Calculated properties

According to r2SCAN meta-GGA, tetragonal Mo2Si (I4/mcm) has a V/N of 14.4 Å^3/atom.
According to MACE-MPA-0 (machine-learned potential), orthorhombic SrYAuS3 (Cmcm) (remark: without LO-TO splitting) has a highest phonon wavenumber at q = 0 (without LO–TO splitting) of 295 cm-1.
At the GGA-PBEsol level, CsVBr6 (C2/m) shows a density ρ of 4.099 g/cm^3, an average nearest-neighbor distance of 2.572 angstrom, a cell parameter a of 10.65 angstrom, a lattice parameter b of 7.135 angstrom, a length of lattice vector c of 8.720 angstrom and a cell angle beta (conventional cell) of 125.8 deg.
According to HSE06 hybrid DFT, orthorhombic PbHgS2 (Pmn2_1) (at a pressure of 1 GPa) has a theoretical band-gap energy of 0.69 eV.
At the vdW-DF3-opt1 level, orthorhombic Mg3Hf3Ir3In2Ga (Imm2) (remark: doubtful) shows a CBM effective mass of 1.01 mₑ.
According to evGW0@r2SCAN, Na3HF2 (Immm) has a theoretical minimum vertical band gap of 9.688 eV.
According to GGA-PBEsol, trigonal RbCu3OSe (P3m1) has a B_0 of 20 GPa.
At the GGA-PBEsol level, tetragonal aluminum arsenate (AlAsO4) (I-4) (ε_biax = +3% in the (001) plane) shows a V/N of 17.1 Å^3/atom. Measurements on unstrained AlAsO4 (P3121) find a volume of 13.66 Å³/atom (diffraction).
According to HSE06+D3(BJ), monoclinic Ag4Br2I5Cl (Cm) has a mean density of states in a window of roughly ±0.4 eV centred on E_F of 0.377 states/eV per atom.
According to r2SCAN+SOC, trigonal LaZrZn2Sb2 (P-3m1) has a V/N of 23.5 Å^3/atom.
According to WC, hexagonal YRh3Al2 (P6/mmm) (lattice fixed to that of YCu3Al2) has a mean density of states in a window of roughly ±0.2 eV centred on E_F of 0.618 states/eV per atom.
At the DFT-LDA level, TiCo2Sn (I4/mmm) shows a mean density of states in a window of roughly ±0.4 eV centred on E_F of 0.832 states/eV per atom, a spin polarisation in the vicinity of the Fermi level of -14.80 % and a maximum local spin moment of 0.760 Bohr magnetons. When TiCo2Sn (Fm-3m) is measured, the ordered moment is 1.03 μB (for Co, Moment per Co).
According to GGA-PBEsol, Cu2CdSiS4 (Pmn21) (at 5 GPa) (remark: doubtful) has a static dielectric constant of 9.9.
According to GGA-PBEsol, rhombohedral RbAuH2 (R-3m) (remark: without LO-TO splitting) has a highest phonon wavenumber at q = 0 (without LO–TO splitting) of 2068 cm-1.
At the GGA-PBEsol level, monoclinic Sr2Ca2Mg2As3P (Cm) shows an aggregate compressional wave velocity V_P of 4.838 km/s, a transverse sound velocity v_t of the polycrystalline aggregate of 2.890 km/s and a Debye temperature from elastic constants of 324.2 K.
At the PET-OMAD-S (machine-learned potential) level, trigonal LiCu3SSe (P3m1) shows a min. optical phonon freq. at Γ (imag. as negative) of -83.26 cm-1.
At the HSE06+D3 level, trigonal Bi2STeCl2 (P3m1) (+1% [0001] uniaxial strain) shows a V/N of 31.5 Å^3/atom.
At the PET-MAD-S 1.6 (machine-learned potential) level, rhombohedral LaInTe2 (R3m) shows a Voigt–Reuss–Hill shear modulus of 12.51 GPa, a Young's modulus E in the Hill approximation of 32.13 GPa, a C11 of 42.96 GPa, a C12 of 15.11 GPa, a C13 of 16.80 GPa and a C33 of 40.54 GPa.
At the HSE06+D3 level, triclinic C2INO (P-1) (at a pressure of 8 GPa) shows a theoretical band-gap energy of 1.75 eV.
At the vdW-DF-cx level, tetragonal HfTiMnAu (P4mm) shows a min. optical phonon freq. at Γ (imag. as negative) of 79.63 cm-1.
At the MACE-MPA-0 (machine-learned potential) level, hexagonal La2Ni3Ge (P-6m2) (ε_biax = -1% in the (0001) plane) (remark: without LO-TO splitting) shows a highest phonon wavenumber at q = 0 (without LO–TO splitting) of 227 cm-1.
At the GGA-PBEsol level, Ir2In3 (P-3m1) (remark: without LO-TO splitting) shows a highest phonon wavenumber at q = 0 (without LO–TO splitting) of 199 cm-1.
According to optB88-vdW, cubic Mn3Ni (Pm-3m) (remark: doubtful) has a theoretical band-gap energy of 0.00 eV.
According to DFT-LDA, Ta2Pb (I4/mmm) has a V/N of 19.0 Å^3/atom.